Q: What does HSE06+D3 give for C$_6$H$_{11}$AuCl$_2$S$_3$ in P2$_1$2$_1$2$_1$?
A: The calculated band gap is 4.6 eV.

Task: estimate the MS-PBEl result for HfTiMo2N2 in Pm (+6.75% shear strain between [001] and [010]).
Answer: calculated band gap 0.0 eV

Task: estimate the hybrid DFT (HSE06) result for monoclinic KRb5Cu2Br4 in C2/m.
Answer: calculated band gap 2.5 eV

Task: estimate the PBE0 result for beta-zinc pyrovanadate in C2/m.
Answer: calculated band gap 4.2 eV

Q: What does DFT (PBEsol) give for Ti$_4$RuAl$_5$ in P4/mmm?
A: The calculated band gap is 0.0 eV.

Task: estimate the ωB97X result for Cd$_2$Hg$_2$SSe$_3$ in P3m1.
Answer: calculated band gap 4.7 eV

Q: What does hybrid DFT (HSE06) give for MgZnGa$_2$Al$_2$O$_8$ in Imm2?
A: The calculated band gap is 5.4 eV.

Q: What does BEEF-vdW give for Pb$_2$Cd$_2$SSe$_3$ in Cm (under an applied pressure of 1.5 GPa)?
A: The calculated band gap is 0.6 eV.

Task: estimate the r²SCAN-L result for L12 VPd$_3$ (biaxially strained by +0.5% in the (001) plane).
Answer: calculated band gap 0.0 eV

Task: estimate the DFT (r2SCAN) result for Chevrel-phase Mo$_3$S$_4$ (under an applied pressure of 3 GPa).
Answer: calculated band gap 0.0 eV
As measured, Mo3S4 (Mo6PbS8 type, R-3) at ambient pressure has a band gap of 0 eV (a metal, no gap).

Task: estimate the hybrid DFT (HSE06) result for PbGe$_3$Si$_{14}$C$_2$ in Pm ((100) plane strained biaxially by +2%, remaining dimensions unchanged).
Answer: calculated band gap 0.2 eV

Task: estimate the optB88-vdW result for Na$_3$Cu$_3$As$_2$Se$_2$S$_6$ in P1.
Answer: calculated band gap 0.7 eV

Task: estimate the hybrid DFT (HSE06) result for RuRh$_2$Al$_3$ in P4/mmm.
Answer: calculated band gap 0.0 eV

Q: What does hybrid DFT (HSE06) give for PoSe$_2$ in R$\bar{3}$m ([1$\bar{1}$00] axis strained uniaxially by +2%)?
A: The calculated band gap is 0.8 eV.

Q: What does rSCAN give for Ti3VN4 in Cmmm (-1.5% biaxial strain in the (001) plane)?
A: The calculated band gap is 0.0 eV.

Task: estimate the DD-RSH-CAM result for O2BrF in Cc (at 3 GPa).
Answer: calculated band gap 6.1 eV

Q: What does HISS give for Y3CuSe6 in P-1 (+1% uniaxial strain along [001]) (remark: doubtful)?
A: The calculated band gap is 0.4 eV.

Task: estimate the PBE0 result for ordered Ga$_{0.4}$Al$_{0.6}$N in C2/m.
Answer: calculated band gap 4.7 eV
Experiment gives Ga0.4Al0.6N (alloy, wurtzite, P63mc) a band gap of 4.72 eV (film, 295 K, optical transmission).

Task: estimate the hybrid DFT (HSE06) result for CrMoP2 in P-6m2 (P-6m2 order with 6% unlike pairs).
Answer: calculated band gap 0.0 eV

Task: estimate the HSE12s result for Ba$_4$AgAu$_2$Bi in R3m (R3m chemical order, 75% hetero-pairs).
Answer: calculated band gap 0.0 eV

Task: estimate the PBEsol+DMFT result for MnPd2Zn in Fm-3m.
Answer: calculated band gap 0.0 eV

Task: estimate the hybrid DFT (HSE06) result for Li$_2$CuBiS$_4$ in Pc.
Answer: calculated band gap 0.9 eV

Task: estimate the GW (G₀W₀@PBE) result for potassium hexafluoroantimonate in Fm$\bar{3}$m.
Answer: calculated band gap 10.5 eV

Task: estimate the MN12-SX result for K$_2$SrPbSi$_2$O$_7$ in P3.
Answer: calculated band gap 4.4 eV

Q: What does HSE06+D3 give for mercuric oxide in P3$_2$21 ([11$\bar{2}$0] axis strained by +2%, remaining dimensions unchanged)?
A: The calculated band gap is 2.7 eV.
As measured, unstrained HgO (Pnma) has a band gap of 2.2 eV.

Q: What does PBEsol+DMFT give for Na$_2$MnSnSe$_4$ in I$\bar{4}$ ([001] axis strained uniaxially by +2.4%)?
A: The calculated band gap is 1.6 eV.

Q: What does rSCAN give for SrSiO3 in Pm-3m (-0.5% biaxial strain in the (001) plane)?
A: The calculated band gap is 3.7 eV.

Q: What does DFT (r2SCAN) give for WRu$_6$ in Immm?
A: The calculated band gap is 0.0 eV.

Q: What does rSCAN give for La2Cu2Au3 in C2/m (at 1 GPa)?
A: The calculated band gap is 0.0 eV.

Q: What does DD-r²SCANH give for RbKC$_2$O$_2$ in Cmcm ([010] axis strained by +3%, remaining dimensions unchanged)?
A: The calculated band gap is 5.1 eV.

Q: What does HSE06@PBE give for PbTaNO$_2$ in P4/mmm (at the lattice parameters of BaTaNO$_2$)?
A: The calculated band gap is 1.6 eV.

Task: estimate the HSE06+D3(BJ) result for CuBi in Pmma.
Answer: calculated band gap 0.0 eV
When CuBi (NiAs type, P63/mmc) is measured, the band gap is 0 eV (a metal, no gap).